Computed values

ordered Sr0.5Ca0.5O [P4/mmm] / DFT-r2SCAN (remark: without LO-TO splitting) / highest phonon wavenumber at q = 0 (without LO–TO splitting) 387 1/cm
CdZr2Al [P4/mmm] / DFT-r2SCAN / C13 68.34 GPa / C33 149.7 GPa / C44 76.50 GPa / Poisson's ratio from the Hill-averaged bulk and shear moduli 0.291 / aggregate compressional wave velocity VP 4.939 km/s / polycrystalline transverse sound velocity 2.683 km/s
ZnTe [P6_422], +1.5% axial strain in the [0001] direction / DFT-PBEsol (remark: without LO-TO splitting) / highest phonon wavenumber at q = 0 (without LO–TO splitting) 196 1/cm [experiment: unstrained ZnTe (zinc blende, F-43m): highest zone-centre phonon 177 cm⁻¹ (single crystal, 300 K, off-resonance Raman)]
Nb3Fe [Fm-3m], using the Nb3Ru cell parameters / DFT-HSE06 (remark: without LO-TO splitting) / highest phonon wavenumber at q = 0 (without LO–TO splitting) 228 1/cm
GeO2 [Pna2_1], -1% axial strain in the [100] direction / DFT-PBEsol / ε(0) 5.5 [experiment: unstrained GeO2 (P42/mnm): static permittivity 14.5 (single crystal, in the basal plane, infrared reflectance)]
InSnSb [P3m1] / SCAN+rVV10 / calculated bandgap 0.00 eV
Mg2Cd4S3Se3 [P3m1], +2% biaxial strain in the (0001) plane / DFT (LDA) / strain-induced change in total energy 5.616 meV per atom / mean in-plane stress σ∥ (positive = tensile) 1.699 GPa
CaB2Se4 [Cccm] / N12 / calculated smallest direct gap 1.557 eV
ZrW2S5Se [Cm], 1.5 GPa / r2SCAN+rVV10 (remark: without LO-TO splitting) / highest phonon wavenumber at q = 0 (without LO–TO splitting) 433 1/cm
La6SnPbO4 [Cmmm] / DFT-PBEsol / mean atomic volume 23.0 Å^3/atom
ordered Ga0.2Al0.8As [Imm2] / DFT-r2SCAN / directionally averaged hole effective mass (harmonic mean) 0.240 m_0
Rh2Cu3 [I4/mmm] / r2SCAN+D3(BJ)-ATM / D(E) averaged from about 0.2 eV below to about 0.2 eV above EF 0.856 states/eV per atom / spin polarisation of the electronic states near the Fermi level -45.81 % / largest local magnetic moment (spin contribution) 0.764 Bohr magnetons
Sr2GaSi [Amm2] / DFT-r2SCAN / mean atomic volume 29.4 Å^3/atom
Na2CsNbO4 [I-42m] / DFT-r2SCAN / ε(0) 6.5
Cs2SrMnI4Br2 [I4/mmm] / PBEsol+DMFT / maximum long-time d-shell magnetic moment in the paramagnetic phase 4.872 Bohr magnetons / instantaneous d-shell moment (maximum over sites) 4.885 Bohr magnetons
HfZrSe2Te2 [C2/m] / MS-PBEl (remark: doubtful: it includes the strain energy of another functional's geometry) / E_form -1.10 eV atom⁻¹
RhPt [Pmmn] / DFT-PBEsol / electron-phonon coupling constant λ 0.445 / electronic mean free path ℓ at 300 K 5.496 nm
SrO2 [Cmcm] / DFT (LDA) / lowest q = 0 optical phonon frequency ν_opt (minus sign if imaginary) 113.8 1/cm / mean clamped-ion dielectric constant 2.923 / polarization-averaged long-wavelength refractive index 1.710
BiPTe2S [P2/m] / DFT (LDA) / mean atomic volume 26.7 Å^3/atom
Ba2Cd2Au4ZnAg [C222] / PET-MAD-S 1.6 (machine-learned potential) / lowest q = 0 optical phonon frequency ν_opt (minus sign if imaginary) 37.21 1/cm
MoFe2AlN [P4/mmm] / r2SCAN+rVV10 (remark: doubtful: it includes the strain energy of another functional's geometry) / E_form -0.27 eV atom⁻¹
Ti4GaC2P [P-6m2] / PET-OMat-S (machine-learned potential) / C44 125.8 GPa / Poisson's ratio from the Hill-averaged bulk and shear moduli 0.217 / aggregate compressional wave velocity VP 7.606 km/s / polycrystalline transverse sound velocity 4.573 km/s / elastic Debye temperature θD 636.7 K
HfZr2MoN4 [P-6m2] / r2SCAN+SOC / D(E) averaged from about 0.2 eV below to about 0.2 eV above EF 0.460 states/eV per atom
ordered Mg0.5Cd0.5Al2O4 [F-43m] / vdW-DF2 (remark: doubtful) / directionally averaged hole effective mass (harmonic mean) 1.056 m_0
Mg2Zn4TeSSe4 [C2/m] / DFT-PBEsol / D(E) averaged from about 0.4 eV below to about 0.4 eV above EF 0.272 states/eV per atom
ZrS2 [R-3m], +1% biaxial strain parallel to (0001) / r2SCAN+D3(BJ) / lattice parameter along the a axis 3.710 Å / lattice parameter c 35.20 Å / density 3.690 g/cm³ / avg. NN distance rNN 2.571 Å / minimum first-shell coordination distance d_min of Zr 2.570 Å / longest Zr bond length in the first coordination shell 2.571 Å [experiment: unstrained ZrS2 (hexagonal, P-3m1): density 3.82 g/cm³ (298 K)]
ordered Ga0.75Al0.25P0.5Sb0.5 [Cmm2] / BLYP / lowest q = 0 optical phonon frequency ν_opt (minus sign if imaginary) 68.30 1/cm
SrCdF4 [I41/a] / DFT-HSE06 / C44 14.50 GPa
Rb2KTlI4 [P2/m], +2.4% axial strain in the [100] direction / DFT-r2SCAN (remark: without LO-TO splitting) / highest phonon wavenumber at q = 0 (without LO–TO splitting) 108 1/cm
YScO4 [Cm] / DFT-PBEsol / calculated bandgap 3.56 eV
NaAg4I5 [I4/mmm] / DFT (LDA) / calculated bandgap 0.69 eV
Nb2Pd [P4/nmm] / PET-OMAD-S (machine-learned potential) (remark: without LO-TO splitting) / highest phonon wavenumber at q = 0 (without LO–TO splitting) 224 1/cm